First-principles data

CuLiRbSe₂ (space group I-4m2); SevenNet-0 (machine-learned potential); incompressibility: 21 GPa
ordered AlAs₀.₅Sb₀.₅ (space group R3m); SevenNet-l3i5 (machine-learned potential); incompressibility: 56 GPa
Ga₆K (space group Pm-3m); N12; incompressibility: 32 GPa
SrPtCuZn (space group R3m); HSE06; incompressibility: 60 GPa
Ag₇Ni (space group Fm-3m); PBEsol; incompressibility: 128 GPa
Pd₂Co₉Fe (space group P3m1); PBEsol; incompressibility: 228 GPa
In3Ga2As2Sb3 (space group R3m); SevenNet-l3i5 (machine-learned potential); incompressibility: 40 GPa
CuNi5Al2 (space group I4/mmm); PET-OMat-S (machine-learned potential); incompressibility: 178 GPa
TaRh2Al5 (space group I4/mmm), at 6 GPa; PET-OMAD-S (machine-learned potential); incompressibility: 172 GPa
CsKGe2H6 (space group Pm), on the lattice of RbKGe2H6; PBEsol; incompressibility: 18 GPa
C40 NbSi₂; r2SCAN; incompressibility: 184 GPa; vs observed: bulk modulus = 191.5 GPa (single crystal, resonant ultrasound spectroscopy)
AuNi₂Mn₂ (space group P4/mbm); SevenNet-l3i5 (machine-learned potential) (remark: doubtful: it relaxed to a cell whose proportions differ from the given one's by over 8%); incompressibility: 93 GPa
Al₂CuNi₃ (space group P3m1); EAM (force field) (remark: doubtful: it relaxed to a cell whose proportions differ from the given one's by over 8%); incompressibility: 65 GPa
Hf2NbGa2 (space group P4/mbm); PET-OMat-S (machine-learned potential); incompressibility: 131 GPa
VWCd₂N₄ (space group P-6m2); PET-OMat-S (machine-learned potential); incompressibility: 195 GPa
full-Heusler Fe₂TiGe (space group Fm-3m); LDA; incompressibility: 255 GPa
Al₃Ga₃In₂As₈ (space group P3m1); PET-OMat-S (machine-learned potential); incompressibility: 59 GPa
OsMn₄Ge (space group Cmmm); MACE-MPA-0 (machine-learned potential); incompressibility: 184 GPa
CuC2N3 (space group Cmcm); MACE-MPA-0+D3(BJ) (machine-learned potential) (remark: doubtful: it relaxed to a cell whose proportions differ from the given one's by over 8%); incompressibility: 33 GPa
AlIn₄P₄As (space group I-4m2); MACE-MPA-0 (machine-learned potential); incompressibility: 70 GPa
Zn₃MgS₃Se (space group Cm); PBEsol; incompressibility: 69 GPa
Bi₂Se₂Te (space group Pm); GFN1-xTB (tight binding); incompressibility: 47 GPa
NaCrSe2 (space group P-3m1); PET-OMat-S (machine-learned potential); incompressibility: 46 GPa
PdCaPO₆ (space group P312); r2SCAN; incompressibility: 131 GPa